PdMnF$_6$ [R-3, no. 148] / r²SCAN+U / mean atomic volume: 13.2 Å^3/atom
IrYbAs [P-62m, no. 189], non-spin-polarized / r²SCAN / modulus of rigidity: 74.5 GPa / elastic modulus: 190 GPa
C14 Laves phase Os$_2$Gd / GGA-PBE / heat of formation: -0.24 eV/atom
V$_3$O$_5$ [Cmcm, no. 63] / r²SCAN / crystal density: 4.38 g/cm3 / decomposition energy (negative if stable): 20 meV/atom / energy of cohesion: 6.17 eV/atom / Fermi-level density of states: 0.21 per eV per atom; vs measured: V3O5 (P2/c): density 4.73 g/cm³
CuFe2O4 [C2/c] / r²SCAN / theoretical band-gap energy: 0.63 eV
GaInLi$_2$Te$_4$ [Pm, no. 6] / HSEsol / theoretical minimum direct energy gap: 1.58 eV / crystal density: 4.83 g/cm3 / decomposition energy (negative if stable): 15 meV/atom
Na3Fe2S4 [Cmmm] / GGA-PBEsol / net magnetic moment μ: 0.00 μB/atom
Mn$_2$ThSi$_2$ [I4/mmm, no. 139] / GGA-PBE / mean atomic volume: 16.5 Å^3/atom; vs measured: volume 16.70 Å³/atom (diffraction)
Pm2O3 [C2/m], gap: HSE06, wavelength: 589, thickness: 500 / PBE with independent particles and HSE06's gap, at 589 nm (remark: 4f levels left out) / sub-direct-gap refractive index n(589 nm): 2.09 / refractive-index anisotropy Δn at 589 nm (when below the direct energy gap): 0.046
Na5EuO4 [P-42m] / GGA-PBEsol / ΔE(f → empty bands) in the Hubbard-I limit: 7.8 eV
Mg$_2$Tb$_2$Sr [I4/mmm, no. 139] / GGA-PBE / modulus of rigidity: 17 GPa / elastic modulus: 44 GPa
2H-BaCoO3 [P63/mmc], element: Co / PBEsol+U+V (U and V by linear response) / highest PBEsol+U+V on-site magnetic moment: 1.22 μ_B
PrSiB$_3$ [P4/mbm, no. 127] / GGA-PBE / mean atomic volume: 13.1 Å^3/atom
TaBiO$_4$ [Cmc2$_1$, no. 36] / DD-r²SCANH with spin-orbit coupling / theoretical band-gap energy: 4.03 eV; vs measured: TaBiO4 (P-1): band gap 2.77 eV (powder, UV-visible diffuse reflectance)
Cu$_3$Ti$_2$Zr$_2$ [P6/mmm, no. 191] / GGA-PBEsol / theoretical band-gap energy: 0.00 eV
ZnCsSb [P4/nmm, no. 129] / GGA-PBE / mean atomic volume: 35.1 Å^3/atom
NaHPO$_3$F [Cc, no. 9] / r²SCAN+rVV10 / crystal density: 2.30 g/cm3 / decomposition energy (negative if stable): 27 meV/atom / energy of cohesion: 4.59 eV/atom
NaCl-type TlBr / r²SCAN / heat of formation: -0.97 eV/atom; vs measured: TlBr (Pm-3m): formation enthalpy -0.8975 eV/atom (298.15 K)
TlMn2F5 [Cmmm] / a learned potential / energy difference E$_{alt}$ − E$_{crystal}$ for the most stable alternative structure found by a search (both relaxed solely with a machine-learning potential): -7 meV/atom
ThFeKO$_4$ [P4/nmm, no. 129] / r²SCAN+U / theoretical minimum direct energy gap: 2.71 eV
AlZrTe [P-3m1] / r²SCAN+rVV10 / theoretical band-gap energy: 0.00 eV
BeLiBr$_3$ [Cmc2$_1$, no. 36] / GGA-PBE / heat of formation: -1.22 eV/atom
RuCoLa$_2$O$_6$ [R-3, no. 148] / r²SCAN+U / crystal density: 7.17 g/cm3 / decomposition energy (negative if stable): 12 meV/atom
LiDyF4 [I41/a] / r²SCAN (remark: 4f moments left out) / net magnetic moment μ: 0.00 μB/atom
NO$_2$ [P-1, no. 2] / r²SCAN+D4 / crystal density: 1.93 g/cm3 / decomposition energy (negative if stable): 83 meV/atom; vs measured: NO2 (solid, Im-3): density 1.979 g/cm³ (78 K)
Ga$_9$Ni$_{11}$ [P4/m, no. 83], non-spin-polarized / r²SCAN / crystal density: 8.96 g/cm3 / energy of cohesion: 4.18 eV/atom / Fermi-level density of states: 0.567 per eV per atom
TiSb$_2$ [I4/mcm, no. 140] / r²SCAN / modulus of rigidity: 55 GPa / elastic modulus: 139 GPa
Cu$_2$NbHf$_2$Sc [P4/mmm, no. 123] / r²SCAN / heat of formation: -0.10 eV/atom
Ca2CrOsO6 [P21/c] / r²SCAN+rVV10 / mean atomic volume: 11.0 Å^3/atom
VNb$_4$Rb$_5$O$_{15}$ [P4, no. 75] / r²SCAN+rVV10 / crystal density: 4.72 g/cm3 / decomposition energy (negative if stable): 35 meV/atom / energy of cohesion: 5.85 eV/atom
Li4SmMg4Cd [P4/m] / r²SCAN / crystal density: 2.95 g/cm3 / Fermi-level density of states: 0.557 per eV per atom
GaCu$_2$Li$_2$Ge [P3m1, no. 156] / a learned potential, on a structure that the potential relaxed and DFT didn't / equilibrium volume V$_0$ from ML force field relaxation only (no DFT relaxation): 13.27 Å^3/atom / E$_f$ (MLIP energy and geometry, not DFT-relaxed): -0.167 eV/atom / energy relative to competing phases from a machine-learning potential, on a geometry optimized with the potential but not with DFT: 101 meV/atom